Formula	Symmetry	Case	Functional	Remark	Result	measured
ordered PbS₀.₇₅Se₀.₂₅(100) surface	Pmmn	thickness t = 4.2 Å	r2SCAN meta-GGA	-	ionization energy 4.93 eV	-
InGaSe₃	C2/m	isolated sheet, 1 layer thick	PBEsol+D3(BJ)	-	mean electron mass 0.24 m_e	-
Mn₃P	Cmcm	-	r2SCAN meta-GGA	not the ground state	net moment 2.18 μB/atom	-
Ca₃Y₃P₃Te₂S	Cm	-	DFT (PBEsol)	-	volume 25.1 Å³/atom	-
MgMnCo₃O₈	C2	neutral oxygen self-interstitial (Oᵢ), 26-atom simulation cell	DFT (PBEsol)	-	largest shift of a host atom 0.576 Å	-
Mg2TaN3	Cmc21	(100) surface, 10.1 Å film	TASK	-	ionization energy 4.58 eV	-
VIr₃	Pm3̄m	substitutional silver on the vanadium site (Ag_V), 1-in-8 replacement	HSE06 hybrid DFT	-	substitution energy 3.99 eV	-
GdPt₂Si₂	P4/nmm	-	MACE-MPA-0 (machine-learned potential)	-	volume 17.6 Å³/atom	volume 17.17 Å³/atom (diffraction)
Mg4Au2Zn	R-3m	Al substituting for Zn, 1 in 7	r2SCAN meta-GGA	-	substitution energy 0.24 eV	-
CaAlAsO(112̄0) surface	P6₃mc	thickness t = 5.8 Å	DFT-LDA	-	electron affinity 3.06 eV	-
ordered ZrS₁.₅Se₀.₅	C2/m	-	rVV10	without LO-TO splitting	top optical phonon 311 cm-1	-
Sr3Al2SnGe	Imm2	neutral Ge-on-Al antisite (next to 1 Al and 2 Ge), 35-atom cell, from the pure elements	r2SCAN+rVV10	doubtful: it includes the strain energy of another functional's geometry	defect formation energy -0.20 eV	-
Rh3Cu	P-6m2	neutral Rh-on-Cu antisite, 36-atom cell	HISS	-	density of states within about 0.4 eV of the Fermi level 0.902 states/eV per atom	-
YRuO₃(100) surface	Pnma	thickness t = 5.8 Å	vdW-DF-C09	doubtful	ionization energy 4.41 eV	-
iron monoboride(100) surface	Cmcm	thickness t = 8.5 Å	MS-B86bl	-	net moment 0.84 μB/atom	-
TlInZrBr₆	R3	-	r2SCAN meta-GGA	doubtful: it includes the strain energy of another functional's geometry	energy of formation -1.45 eV/atom	-
LaRhP(110) surface	I4₁md	thickness t = 5.8 Å	optB88-vdW	doubtful: it includes the strain energy of another functional's geometry	surface energy 1.30 J/m2	-
CoPd₇Pt	Imm2	-	DFT (PBEsol)	-	density of states within about 0.4 eV of the Fermi level 1.374 states/eV per atom; spin polarisation near the Fermi level -35.71 %; largest spin moment on one atom 2.166 μB	-
ZrSnS₃Se	Cm	-	rVV10	-	density of states within about 0.2 eV of the Fermi level 0.163 states/eV per atom; shear modulus (Hill average) 17.29 GPa; Young's modulus (Hill average) 44.36 GPa; Poisson's ratio (Hill average) 0.283	-
YScCu	I4mm	-	r2SCAN+SOC	-	density of states within about 0.4 eV of the Fermi level 1.038 states/eV per atom	-
Zn₄Al₃	P6₃/m	neutral vacancy on the zinc sublattice (V_Zn) (next to 3 Al and 9 Zn), 28-atom cell, Al-rich growth conditions	optB86b-vdW	doubtful: it includes the strain energy of another functional's geometry	defect formation energy 0.14 eV	-
MgScRhZn(110) surface	F4̄3m	thickness t = 9.0 Å	HSE06 hybrid DFT	-	theoretical band gap 0.00 eV	-
Pb₆STe₅	C2/m	-	HSE06 hybrid DFT	-	theoretical band gap 1.12 eV	-
Mn5FeCo6	Cmmm	neutral Mn vacancy (site 1 of 3), 36-atom cell	DFT (PBEsol)	-	density of states within about 0.4 eV of the Fermi level 0.934 states/eV per atom; spin polarisation near the Fermi level 55.21 %; net spin moment of the cell 68.46 μB; largest spin moment on one atom 2.804 μB	-
Ir₂Pt(100) surface	I4/mmm	thickness t = 9.6 Å	HSE06 hybrid DFT	doubtful: it includes the strain energy of another functional's geometry	surface energy 2.88 J/m2	-
RhTe₆Br₃	R3̄c	substitutional sulfur on the bromine site (S_Br), 1-in-12 replacement	HSE06+D3(BJ)	-	theoretical widest gap near the Fermi level 1.342 eV; theoretical gap between filled and empty levels 0.062 eV; net spin moment of the cell 1 μB; largest spin moment on one atom 0.188 μB	-
ordered AlP₀.₂Sb₀.₄As₀.₄	Cm	-	SCAN	-	mean electron mass 0.34 m_e	-
Ca₃Zn₂Cd₂	Immm	-	r2SCAN meta-GGA	-	density of states within about 0.4 eV of the Fermi level 0.621 states/eV per atom; energy of mixing from Ca3Zn4 and Ca3Cd4 in the Immm structure -0.960 meV/atom	-
TiNb	-	(110) thin film, thickness of about 14 Å, with substitution of the outermost Nb by Fe	DFT (PBEsol)	-	density of states within about 0.2 eV of the Fermi level 1.665 states/eV per atom; spin polarisation near the Fermi level -7.51 %; largest spin moment on one atom 1.254 μB	-
CdAs2	Pna21	neutral Cd vacancy, 24-atom cell	HSE06 hybrid DFT	-	theoretical widest gap near the Fermi level 1.324 eV; theoretical gap between filled and empty levels 0.000 eV	undoped CdAs2 (I4122): band gap 1.0 eV (298 K)
KC₂N₂I	C2/m	-	PET-MAD-S 1.6 (machine-learned potential)	-	shear modulus (Hill average) 4.67 GPa; Young's modulus (Hill average) 12.56 GPa; Poisson's ratio (Hill average) 0.345; longitudinal speed of sound in a polycrystal 2.882 km/s; transverse speed of sound in a polycrystal 1.401 km/s; elastic Debye temperature 159.5 K	-
VCo₂NiSi₅	P3m1	substitutional germanium on the silicon site (Ge_Si) (site 1 of 5), 1-in-20 replacement	DFT (PBEsol)	-	density of states within about 0.4 eV of the Fermi level 0.312 states/eV per atom	-